When rhombohedral Bi2RuFeO6 (No. 146) (biaxially strained by -1% in the (11-20) plane) is calculated with GGA-PBEsol, the maximum atom-resolved spin moment is 3.585 Bohr magnetons, the total energy per atom referenced to zero strain is 0.934 meV/atom and the ⟨σ_∥⟩ (tension positive) is -1.073 GPa.
When monoclinic VS2O6 (No. 14) is calculated with r²SCAN, the maximum atom-resolved spin moment is 1.060 Bohr magnetons.
We ran PBEsol+U on trigonal LiCrAsI (No. 156) and found that its maximum atom-resolved spin moment is 3.710 Bohr magnetons.
Measurements on NiWO4 (P2/c) find an ordered moment of 2.25 μB (for Ni, by neutron diffraction, on a single crystal). We ran r²SCAN on wolframite NiWO4 (uniaxial [001] strain of -1.2%) and found that its maximum atom-resolved spin moment is 1.664 Bohr magnetons, its total energy per atom referenced to zero strain is 1.299 meV/atom and its axial stress under uniaxial loading (tensile positive) is -3.019 GPa.
We ran LDA on rhombohedral Li4MnCo3O8 (No. 166) and found that its maximum atom-resolved spin moment is 2.244 Bohr magnetons.
When monoclinic HfTi2VO8 (No. 8) (biaxially strained by -3% in the (001) plane) is calculated with GGA-PBE, the maximum atom-resolved spin moment is 0.908 Bohr magnetons and the ⟨σ_∥⟩ (tension positive) is -9.156 GPa.
In the lab, unstrained Sr2NiMoO6 (I4/m) shows an ordered moment of 1.92 μB (for Ni, 2 K, neutron powder diffraction). When cubic double perovskite Sr2NiMoO6 (biaxially strained by +2% in the (001) plane) is calculated with LDA, the maximum atom-resolved spin moment is 1.542 Bohr magnetons.
When FeNiSi4 (P4/mmm) is calculated with GGA-PBE, the maximum atom-resolved spin moment is 0.000 Bohr magnetons.
We ran HSE on trigonal Sr3ZrTiRuO9 (No. 156) (remark: doubtful: the run may have ended in a false, metastable or unconverged electronic or spin state) and found that its maximum atom-resolved spin moment is 1.159 Bohr magnetons.
We ran GGA-PBEsol on monoclinic MgZnFe2F10 (No. 5) (remark: not the ground state) and found that its maximum atom-resolved spin moment is 4.163 Bohr magnetons.
As measured, BaFe2P2O8 (R-3) has an ordered moment of 5 μB (for Fe, powder neutron diffraction). We ran revTPSS on triclinic BaFe2P2O8 (No. 2) and found that its maximum atom-resolved spin moment is 3.573 Bohr magnetons.
When orthorhombic VSnO4 (No. 65) is calculated with PBE+U, the maximum atom-resolved spin moment is 1.032 Bohr magnetons.